HSE predicts that Ag2 Ga4 V1 Zr1 (space group P4mm, no. 99) has a magnetic moment per atom of 0.33 μB per atom.
r2SCAN+SOC predicts that a substitutional sodium impurity at the strontium site (Na_Sr) in I1 N2 Sr2 (space group P-1, no. 2) (1/12 substitution) has a D(E) averaged from about 0.4 eV below to about 0.4 eV above EF of 0.411 states/eV per atom.
r²SCAN gives a (110) slab of Ag3 Hf2 Ni1 (space group P4mm, no. 99) (4.8 Å thick film) (remark: doubtful: it includes the strain energy of another functional's geometry) a γ_surf of 1.44 J m-2.
LDA predicts that Ca2 O3 Zn1 (space group Cmc2_1, no. 36) has a conduction-band effective mass of 0.41 m_0.
r²SCAN gives a substitutional zinc impurity at the palladium site (Zn_Pd) in Nb1 Pd2 (space group Immm, no. 71) (1/18 substitution) a D(E) averaged from about 0.4 eV below to about 0.4 eV above EF of 0.582 states/eV per atom.
HISS predicts that a (100) slab of Mo2 Nb1 W1 (space group Immm, no. 71) (11.1 Å thick film) (remark: doubtful: it includes the strain energy of another functional's geometry) has a γ_surf of 3.98 J m-2.
r²SCAN gives a (111) slab of B1 Cr2 Pt6 (space group Fm-3m, no. 225) (18.4 Å thick film) a magnetic moment per atom of 0.80 μB per atom.
r²SCAN gives a substitutional tellurium impurity at the zinc site (Te_Zn) in Cu2 S4 Si1 Zn1 (space group Pmn2_1, no. 31) (1/4 substitution) a substitution energy E_sub of 3.73 eV.
optPBE-vdW gives a neutral Bi-on-Mg antisite in Mg2BiO4 (space group I41/amd) (28-atom cell, from the pure elements) (remark: doubtful: it includes the strain energy of another functional's geometry) a formation enthalpy of 4.96 eV.
r2SCAN+rVV10 gives a substitutional chromium impurity at the molybdenum site (Cr_Mo) (site 2 of 3) in Mo3 S2 Se6 Ti1 (space group P3m1, no. 156) (1/12 substitution) a D(E) averaged from about 0.4 eV below to about 0.4 eV above EF of 0.127 states/eV per atom.
HSE predicts that neutral gallium on the phosphorus site (Ga_P) (site 4 of 4) in Al6 As3 Ga1 P4 (space group R3m, no. 160) (42-atom supercell) (remark: doubtful: the moment doesn't fit the electron count, so bands are partly filled on this k-mesh) has a calculated widest DOS gap near the Fermi level EF of 0.750 eV, a calculated E_gap (HOMO-LUMO) of 0.000 eV, a total spin magnetic moment of the cell of 1 μB and a highest spin moment of any atom of 0.166 μB.
r²SCAN gives a substitutional silicon impurity at the carbon site (Si_C) (next to 4 Nb and 2 V) in C5 Nb4 V1 (space group C2/m, no. 12) (1/15 substitution) (remark: doubtful: the result may have an error that comes from the set-up or the analysis) a ⟨dNN⟩ (dopant site, 6-fold coordination) of 2.444 angstrom.
vdW-DF-cx predicts that Ba substituting for Cs in Cs2MoCl4Br2 (space group I4/mmm) (1 in 8) has a total spin magnetic moment of the cell of 9 μB and a highest spin moment of any atom of 1.800 μB.
BLYP gives P substituting for Te (site 1 of 3) in MgCd5Te6 (space group P-4m2) (1 in 12) a calculated widest DOS gap near the Fermi level EF of 0.929 eV and a calculated E_gap (HOMO-LUMO) of 0.000 eV.
HSE predicts that a neutral vacant copper site (Va_Cu) in Cu1 La2 Li1 O2 S2 (space group P-4m2, no. 115) (32-atom simulation cell, with respect to the elemental phases) (remark: doubtful: it includes the strain energy of another functional's geometry) has a formation enthalpy of 1.79 eV.
HSE03 predicts that neutral gallium on the tellurium site (Ga_Te) in a sheet of Ga1 Hg1 I1 Te1 (36-atom supercell) (remark: doubtful) has an E_vac − E_CBM of 4.91 eV.
optB86b-vdW predicts that a substitutional silver impurity at the tantalum site (Ag_Ta) in Si2 Ta1 (space group P3_212, no. 153) (1/9 substitution) (remark: doubtful: it includes the strain energy of another functional's geometry) has a substitution energy E_sub of 3.71 eV.
N12 gives a substitutional lead impurity at the aluminum site (Pb_Al) in Al2 Co3 Mo3 (space group R32, no. 155) (1/8 substitution) a D(E) averaged from about 0.4 eV below to about 0.4 eV above EF of 0.967 states/eV per atom.
r²SCAN predicts that Cd4 Pb1 S8 Sn3 (space group Pmm2, no. 25) has an average distance from Cd to its 6 nearest neighbors of 2.765 angstrom.
MACE-MPA-0 (machine-learned potential) gives a neutral Pt interstitial in HfPtSi (space group P21/m) (36-atom cell, from the pure elements) a formation enthalpy of 3.41 eV.
HISS gives a (010) slab of C2 O1 Ti3 (space group C2/m, no. 12) (9.1 Å thick film) a D(E) averaged from about 0.2 eV below to about 0.2 eV above EF of 0.223 states/eV per atom.
HSE predicts that Ag1 B1 O2 (space group C2/c, no. 15) has a calculated minimum direct band gap of 3.266 eV.
r²SCAN predicts that FrLuS2 (space group R-3m) has a formation energy from the elements of -2.05 eV atom⁻¹.
HSE12s gives a neutral vacant niobium site (Va_Nb) in Nb1 S4 W1 (space group P1, no. 1) (36-atom supercell) a D(E) averaged from about 0.4 eV below to about 0.4 eV above EF of 0.404 states/eV per atom.
HSE predicts that a neutral vacant scandium site (Va_Sc) (site 1 of 3) in S3 Sc2 (space group R-3, no. 148) (30-atom supercell) (remark: doubtful: a missing or small moment may come from starting with too little spin, or none) has a calculated widest DOS gap near the Fermi level EF of 2.121 eV. As measured, undoped S3 Sc2 (Fddd) has a band gap of 2.53 eV (powder, diffuse reflection spectroscopy).
r²SCAN gives a neutral Pt-on-W antisite in WPt5 (space group R32) (24-atom cell) a D(E) averaged from about 0.4 eV below to about 0.4 eV above EF of 0.902 states/eV per atom.
GGA-PBEsol predicts that Bi1 O4 V1 (space group Pbcn, no. 60) has a mean atomic volume of 13.1 Å³ per atom. When it is measured, the volume is 13.51 Å³/atom (diffraction).
MACE-MPA-0 (machine-learned potential) gives Al1 Ga1 Pt2 Sr1 (space group I-4m2, no. 119) a mean atomic volume of 20.4 Å³ per atom.
GGA-PBEsol gives As substituting for O (site 2 of 3) in Fe3O4 (space group Cmcm) (1 in 24) a highest spin moment of any atom of 3.554 μB.
r²SCAN predicts that a (100) slab of Mo1 Sc2 Si2 (space group P4/mbm, no. 127) (13.3 Å thick film) has a D(E) averaged from about 0.2 eV below to about 0.2 eV above EF of 0.678 states/eV per atom.
vdW-DF3-opt1 gives a substitutional antimony impurity at the tin site (Sb_Sn) (site 2 of 3) in Ge3 Se5 Sn3 Te1 (space group P3m1, no. 156) (1/9 substitution) (remark: doubtful: it includes the strain energy of another functional's geometry) a substitution energy E_sub of 1.07 eV.
vdW-DF-C09 predicts that Mg2 N3 Ta1 (space group C2/c, no. 15) has a conduction-band effective mass of 0.57 m_0.